Calculated properties

Compound, Space group, System, experiment, Method, Remark, Result
rock-salt CaTe(001) slab, -, thickness t = 18.9 Å, bulk CaTe (Fm-3m): optical gap = 4.1 eV, HSE06, -, calculated band gap 2.41 eV
corundum-type Ti2O3, R-3c, "(0001) surface, 4.6 Å film", -, PBEsol, -, surface energy σ 1.29 J m-2
Hf4CN3, "C2/m, No. 12", -, -, vdW-DF-C09, -, density of electronic states g(E) within roughly 0.4 eV on either side of the Fermi level 0.259 states/eV per atom
IrWO5(110) slab, "Amm2, No. 38", thickness t = 6.8 Å, -, PBE, -, ⟨dNN⟩ 1.812 Å; distance between the top and bottom atomic planes of the slab 8.213 Å; min. internuclear distance 1.714 Å
HfTiC, "Cmmm, No. 65", -, -, PBEsol, -, density of electronic states g(E) within roughly 0.4 eV on either side of the Fermi level 0.604 states/eV per atom
MnS, "R-3m, No. 166", "neutral S vacancy, calculated in a cell of 28 atoms", -, PBE, -, mean outward relaxation of the nearest neighbours around the defect -0.241 Å; largest host-atom relaxation distance 0.639 Å
HgSO4, Pmn21, -, "a = 6.572, b = 4.778, c = 4.812 Å (diffraction, on the paper's own axes)", PBEsol, -, unit-cell edge length a 6.564 Å; cell parameter along the b axis 4.820 Å; c-axis length 4.871 Å
Sc4AlN5, "I4/m, No. 87", -, -, PBEsol, -, lowest zone-centre optic mode frequency (negative when imaginary) 115.4 1/cm
CrN, "I4/mmm, No. 139", "neutral Cr vacancy, calculated in a cell of 32 atoms", -, PBE, -, mean outward relaxation of the nearest neighbours around the defect 0.072 Å; largest host-atom relaxation distance 0.107 Å
TiGeSi(100) slab, "Fdd2, No. 43", thickness t = 6.1 Å, -, LDA, -, density of electronic states g(E) within roughly 0.2 eV on either side of the Fermi level 0.771 states/eV per atom
CrSiTe3, -, free-standing 2D crystal, -, HSE06, -, CBM depth below vacuum 4.25 eV
Fe3Ni2, C2/m, "(110) surface, 3.8 Å film", -, PBEsol, -, density of electronic states g(E) within roughly 0.2 eV on either side of the Fermi level 1.073 states/eV per atom; maximum spin magnetic moment on a single atom 2.797 μ_B
Fe2CoAl(110) slab, "P4/mmm, No. 123", thickness t = 5.7 Å, -, PBEsol, -, work function Φ 4.74 eV
In4GaSb5(11-20) slab, "R3m, No. 160", thickness t = 7.0 Å, -, PBE, -, IP 4.60 eV
HfZrSe4, "P2_1/m, No. 11", -, -, PBEsol, doubtful: it includes the strain energy of another functional's geometry, ΔHf -1.33 eV atom⁻¹
GeSn2N4, "Pm, No. 6", -, -, MACE-MPA-0+D3(BJ) (machine-learned potential), -, ΔHf 0.06 eV atom⁻¹
HgZnSe2(11-20) slab, "P3m1, No. 156", thickness t = 8.5 Å, -, PET-OMat-S (machine-learned potential), -, surface energy σ 0.12 J m-2
NbSe2, P63/mmc, "sheet, 1 layer", NbSe2 (P63/mmc): work function = 5.9 eV, PBE, -, work function Φ 5.52 eV
In3GaSe4, "Pm, No. 6", "free-standing 2D crystal, 2L", -, r2SCAN+D3(BJ), -, calculated band gap 1.42 eV
SnO, "Pmn2_1, No. 31", "free-standing 2D crystal, 2L", -, rev-vdW-DF2, -, energy of cleavage 0.31 J m-2
Cu2O(111) slab, "Pn-3m, No. 224", thickness t = 9.8 Å, -, PBEsol, -, surface energy σ 0.91 J m-2
Ga2PAs, R3m, "Si substituting for P (site 1 of 2), 12.5% Si", -, PBEsol, -, unit-cell edge length a 3.923 Å; c-axis length 38.63 Å; average distance from the impurity site to the 4 nearest atoms 2.372 Å; lattice volume change on a per-atom basis 0.497 %
CdBiO2Cl, -, "neutral Cd vacancy in a sheet, calculated in a cell of 20 atoms", -, PBE0@PBE, -, IP 8.09 eV
Ta2AsP, -, "(11-20)-oriented film, around 10 Å in thickness", -, PBEsol, -, density of electronic states g(E) within roughly 0.2 eV on either side of the Fermi level 0.555 states/eV per atom